Simulation summary

Formula  Space group  Functional  Remark  Result  experiment
LuCo3Be2  P6/mmm  r2SCAN  -  maximum on-site magnetic moment 1.49 Bohr magnetons; net magnetization 0.57 T; magnitude of the spin polarisation of the Fermi-level density of states 22 %; energy of the lowest non-ferromagnetic order relative to the ferromagnetic state 28 meV per magnetic atom  -
SrMnP2  Cccm  r2SCAN  -  maximum on-site magnetic moment 3.50 Bohr magnetons; net magnetization 0.00 T; magnitude of the spin polarisation of the Fermi-level density of states 0.0 %; energy of the lowest non-ferromagnetic order relative to the ferromagnetic state -175.5 meV per magnetic atom  -
hexagonal Hf₉VIr₃Si (hafnium vanadium iridium silicide)  P6₃/mmc  r2SCAN  the magnetic order is undecided  maximum on-site magnetic moment 1.33 Bohr magnetons; net magnetization 0.07 T; magnitude of the spin polarisation of the Fermi-level density of states 10 %  -
monoclinic ZnNiF₅ (zinc nickel fluoride)  C2/c  r2SCAN+U  -  maximum on-site magnetic moment 0.97 Bohr magnetons; net magnetization 0.00 T; energy of the lowest non-ferromagnetic order relative to the ferromagnetic state -24 meV per magnetic atom  -
orthorhombic Fe₂NCl  Pna2₁  r2SCAN+rVV10  -  maximum on-site magnetic moment 2.90 Bohr magnetons; net magnetization 0.00 T; energy of the lowest non-ferromagnetic order relative to the ferromagnetic state -395 meV per magnetic atom  -
monoclinic Li₄Mo₅O₁₀ (lithium molybdenum oxide)  C2/m  r2SCAN+U  -  maximum on-site magnetic moment 1.69 Bohr magnetons; net magnetization 0.11 T; energy of the lowest non-ferromagnetic order relative to the ferromagnetic state -154 meV per magnetic atom  -
Sr2MnMoO6  P21/c  r2SCAN+U  -  maximum on-site magnetic moment 4.16 Bohr magnetons; net magnetization 0.00 T; energy of the lowest non-ferromagnetic order relative to the ferromagnetic state -14 meV per magnetic atom  ordered moment = 4.17 μB (for Mn, 1.8 K, neutron powder diffraction)
orthorhombic BeVSiO₄  Cmcm  r2SCAN+U  -  maximum on-site magnetic moment 2.20 Bohr magnetons; net magnetization 0.00 T; energy of the lowest non-ferromagnetic order relative to the ferromagnetic state -255 meV per magnetic atom  -
hexagonal Ba₃CrTe₅ (barium chromium telluride)  P6₃/mcm  r2SCAN  -  maximum on-site magnetic moment 3.25 Bohr magnetons; net magnetization 0.00 T; magnitude of the spin polarisation of the Fermi-level density of states 0.0 %; energy of the lowest non-ferromagnetic order relative to the ferromagnetic state -43 meV per magnetic atom  -
orthorhombic GdPb₈Ge (gadolinium lead germanide)  Cmcm  r2SCAN  -  maximum on-site magnetic moment 7.14 Bohr magnetons; net magnetization 0.00 T; magnitude of the spin polarisation of the Fermi-level density of states 0.0 %; energy of the lowest non-ferromagnetic order relative to the ferromagnetic state -6 meV per magnetic atom  -
Ba8RuSi  P4/nmm  r2SCAN  -  maximum on-site magnetic moment 0.11 Bohr magnetons; net magnetization 0.00 T; magnitude of the spin polarisation of the Fermi-level density of states 10 %; energy of the lowest non-ferromagnetic order relative to the ferromagnetic state 91 meV per magnetic atom  -
orthorhombic intermetallic Eu₂Pd₂Cd  Immm  r2SCAN  -  maximum on-site magnetic moment 6.84 Bohr magnetons; net magnetization 1.41 T; magnitude of the spin polarisation of the Fermi-level density of states 41 %; energy of the lowest non-ferromagnetic order relative to the ferromagnetic state 21 meV per magnetic atom  -
monoclinic Sr₂CoReO₆ (strontium cobalt rhenium oxide)  P2₁/c  r2SCAN  -  maximum on-site magnetic moment 2.42 Bohr magnetons; net magnetization 0.00 T; energy of the lowest non-ferromagnetic order relative to the ferromagnetic state -43 meV per magnetic atom  -
triclinic Cs₃CoO₃(O₂)  P1̄  r2SCAN+U  -  maximum on-site magnetic moment 2.84 Bohr magnetons; net magnetization 0.00 T; energy of the lowest non-ferromagnetic order relative to the ferromagnetic state -153.1 meV per magnetic atom  -
monoclinic Li₂Fe₂(PO₄)(P₂O₇)  Cm  PBE+U  -  maximum on-site magnetic moment 3.90 Bohr magnetons; net magnetization 0.00 T; energy of the lowest non-ferromagnetic order relative to the ferromagnetic state -9 meV per magnetic atom  -
orthorhombic Gd₂BeO₄ (gadolinium beryllium oxide)  Pnma  r2SCAN  -  maximum on-site magnetic moment 6.85 Bohr magnetons; net magnetization 0.00 T; energy of the lowest non-ferromagnetic order relative to the ferromagnetic state -4 meV per magnetic atom  -
Ca2CoSiO6  P21/c  r2SCAN+U  -  maximum on-site magnetic moment 1.05 Bohr magnetons; net magnetization 0.00 T; energy of the lowest non-ferromagnetic order relative to the ferromagnetic state -2 meV per magnetic atom  -
Ag2Mn3Cl8  C2/m  r2SCAN+U+rVV10  the magnetic order is undecided  maximum on-site magnetic moment 4.48 Bohr magnetons; net magnetization 0.00 T; energy of the lowest non-ferromagnetic order relative to the ferromagnetic state -8 meV per magnetic atom  -
rhombohedral LiMnCl₃ (lithium manganese chloride)  R3c  r2SCAN  -  maximum on-site magnetic moment 4.41 Bohr magnetons; net magnetization 0.00 T; energy of the lowest non-ferromagnetic order relative to the ferromagnetic state -45 meV per magnetic atom  -
monoclinic Pt₅CrO₁₂ (platinum chromium oxide)  P2/m  r2SCAN  -  maximum on-site magnetic moment 2.17 Bohr magnetons; net magnetization 0.08 T; magnitude of the spin polarisation of the Fermi-level density of states 77 %; energy of the lowest non-ferromagnetic order relative to the ferromagnetic state 5 meV per magnetic atom  -
monoclinic Ni₇O₈ (nickel oxide)  P2/m  r2SCAN+U  the magnetic order is undecided  maximum on-site magnetic moment 1.67 Bohr magnetons; net magnetization 0.33 T; magnitude of the spin polarisation of the Fermi-level density of states 100 %; energy of the lowest non-ferromagnetic order relative to the ferromagnetic state -53 meV per magnetic atom  -
tetragonal CsCrFeP₂ (cesium chromium iron phosphide)  I4̄m2  PBEsol  the magnetic order is undecided  maximum on-site magnetic moment 1.58 Bohr magnetons; net magnetization 0.00 T; magnitude of the spin polarisation of the Fermi-level density of states 0.0 %; energy of the lowest non-ferromagnetic order relative to the ferromagnetic state -1 meV per magnetic atom  -
monoclinic Gd₃MnI₃ (gadolinium manganese iodide)  P2₁/m  PBE  -  maximum on-site magnetic moment 7.16 Bohr magnetons; net magnetization 0.00 T; magnitude of the spin polarisation of the Fermi-level density of states 0.0 %  -
monoclinic Ba₂MnRhO₆ (barium manganese rhodium oxide)  C2/m  r2SCAN+U  -  maximum on-site magnetic moment 2.56 Bohr magnetons; net magnetization 0.00 T; energy of the lowest non-ferromagnetic order relative to the ferromagnetic state -3 meV per magnetic atom  -
MgTiVO4  P4122  r2SCAN+rVV10  -  maximum on-site magnetic moment 1.87 Bohr magnetons; net magnetization 0.00 T; energy of the lowest non-ferromagnetic order relative to the ferromagnetic state -126.4 meV per magnetic atom  -
Cr2O3  P6322  r2SCAN+U  -  maximum on-site magnetic moment 2.44 Bohr magnetons; net magnetization 0.00 T; energy of the lowest non-ferromagnetic order relative to the ferromagnetic state -256 meV per magnetic atom  Cr2O3 (R-3c): ordered moment = 2.8 μB (for Cr, 4.2 K)
hcp iron monohydride  -  r2SCAN  -  maximum on-site magnetic moment 2.49 Bohr magnetons; net magnetization 2.19 T; magnitude of the spin polarisation of the Fermi-level density of states 64 %; energy of the lowest non-ferromagnetic order relative to the ferromagnetic state 40 meV per magnetic atom  FeH (ε' (double hcp), P63/mmc): saturation moment per atom = 1.1 μB (0 K, approximate, x about 1)
orthorhombic CeCo₃P₂ (cerium cobalt phosphide)  Pmm2  r2SCAN  the magnetic order is undecided  maximum on-site magnetic moment 1.97 Bohr magnetons; net magnetization 0.22 T; magnitude of the spin polarisation of the Fermi-level density of states 3 %  -
Rb3GdF6  P-3m1  r2SCAN+rVV10  the magnetic order is undecided  maximum on-site magnetic moment 6.83 Bohr magnetons; net magnetization 0.43 T; energy of the lowest non-ferromagnetic order relative to the ferromagnetic state 0.0 meV per magnetic atom  -
monoclinic Li₂FeVO₄ (lithium iron vanadium oxide)  Cm  r2SCAN  -  maximum on-site magnetic moment 3.65 Bohr magnetons; net magnetization 0.00 T; energy of the lowest non-ferromagnetic order relative to the ferromagnetic state -184.1 meV per magnetic atom  -
rhombohedral Ni₃OsO₆ (nickel osmium oxide)  R3  r2SCAN  -  maximum on-site magnetic moment 1.51 Bohr magnetons; net magnetization 0.00 T; magnitude of the spin polarisation of the Fermi-level density of states 100 %  -
Nb2Mn4Si5  Ibam  r2SCAN  -  maximum on-site magnetic moment 2.62 Bohr magnetons; net magnetization 0.00 T; magnitude of the spin polarisation of the Fermi-level density of states 0.0 %; energy of the lowest non-ferromagnetic order relative to the ferromagnetic state -48 meV per magnetic atom  -